Computed values

KCu2ScAl2Si2O12 (space group P-1, no. 2) was studied in r²SCAN+U, where its shear modulus equals 32 GPa and its modulus of elasticity equals 81 GPa.
Within DFT-r2SCAN, Sr2CoMnSi2O10 (space group P21) is found to have a shear modulus of 65 GPa and a modulus of elasticity of 159 GPa.
Within DFT-r2SCAN, TaW2Co2NiB3 (space group P21/c, no. 14) is found to have a shear modulus of 201 GPa and a modulus of elasticity of 502 GPa.
AgCdIn2V3O12 (space group C2/c) was studied in DFT-r2SCAN, where its shear modulus equals 28 GPa and its modulus of elasticity equals 76 GPa.
Within DFT-r2SCAN, ReB2-type RuB2 is found to have a shear modulus of 191 GPa and a modulus of elasticity of 476 GPa. Measurements on RuB2 (Pmmn) find a Young's modulus of 366 GPa (polycrystal, nanoindentation).
Within DFT-r2SCAN, RbV16S4 (space group Cmmm) is found to have a shear modulus of 37 GPa and a modulus of elasticity of 96 GPa.
Within DFT-r2SCAN, H2Si2C2O (space group P-3m1, no. 164) is found to have a shear modulus of 43 GPa and a modulus of elasticity of 103 GPa.
elpasolite Cs2NaBiCl6 was studied in r²SCAN+rVV10, where its shear modulus equals 13 GPa and its modulus of elasticity equals 33 GPa.
Cr3Ir2Au2 (space group P4/mmm, no. 123) was studied in DFT-r2SCAN, where its shear modulus equals 69 GPa and its modulus of elasticity equals 184 GPa.
Within r²SCAN+rVV10, La4Si2PO8Cl (space group Pnma, no. 62) is found to have a shear modulus of 49 GPa and a modulus of elasticity of 125 GPa.
Within DFT-r2SCAN, LuYO3 (space group P63/mmc, no. 194) is found to have a shear modulus of 67 GPa and a modulus of elasticity of 176 GPa.
BaZrP2 (space group R-3m) was studied in DFT-r2SCAN, where its shear modulus equals 47 GPa and its modulus of elasticity equals 116 GPa.